Calculated properties

Q: What does PET-OMat-S (machine-learned potential) give for MnFeCo3Pt3 (space group P4mm)?
A: The average volume per atom is 13.1 A^3/atom.

Task: estimate the MACE-MPA-0 (machine-learned potential) result for CuGaO2 (space group P3m1).
Answer: average volume per atom 12.7 A^3/atom
In experiments on CuGaO2 (R-3m), the volume is 11.32 Å³/atom (diffraction).

Task: estimate the DFT (PBEsol) result for LiCaPbNbO₆ (space group F4̄3m).
Answer: average volume per atom 13.4 A^3/atom

Task: estimate the Stillinger-Weber (force field) result for wurtzite ZnSe (space group P6₃mc).
Answer: average volume per atom 22.8 A^3/atom
Measurements on it find a volume of 22.39 Å³/atom (diffraction).

Task: estimate the DFT (PBE) result for Sr₂HfSnO₆ (space group C2/m).
Answer: average volume per atom 13.8 A^3/atom

Task: estimate the DFT (PBEsol) result for Ga₅AlN₆ (space group R3).
Answer: average volume per atom 11.2 A^3/atom

Task: estimate the DFT (PBE) result for cubic BaZrO₃.
Answer: average volume per atom 15.1 A^3/atom
Measurements on BaZrO3 (Pm-3m) find a volume of 14.73 Å³/atom (diffraction).

Q: What does SevenNet-l3i5 (machine-learned potential) give for Nb₃Sn (space group Pm3̄m) (-0.5% biaxial strain in the (111) plane)?
A: The average volume per atom is 19.0 A^3/atom.
Measurements on unstrained Nb3Sn (Pm-3n) find a volume of 18.42 Å³/atom (diffraction).

Q: What does rev-vdW-DF2 give for PbGeO₂ (space group P4/nmm)?
A: The average volume per atom is 17.6 A^3/atom.

Task: estimate the DFT (PBEsol) result for beta-NaS.
Answer: average volume per atom 21.6 A^3/atom
As measured, NaS (R-3m) has a volume of 26.23 Å³/atom (diffraction).

Q: What does MACE-MPA-0 (machine-learned potential) give for PbCdSnH₂ (space group P3m1)?
A: The average volume per atom is 19.9 A^3/atom.

Task: estimate the DFT (PBEsol) result for marcasite-type FeSe₂.
Answer: average volume per atom 16.0 A^3/atom
Experimentally, FeSe2 (Pnnm) has a volume of 16.52 Å³/atom (198 K, diffraction).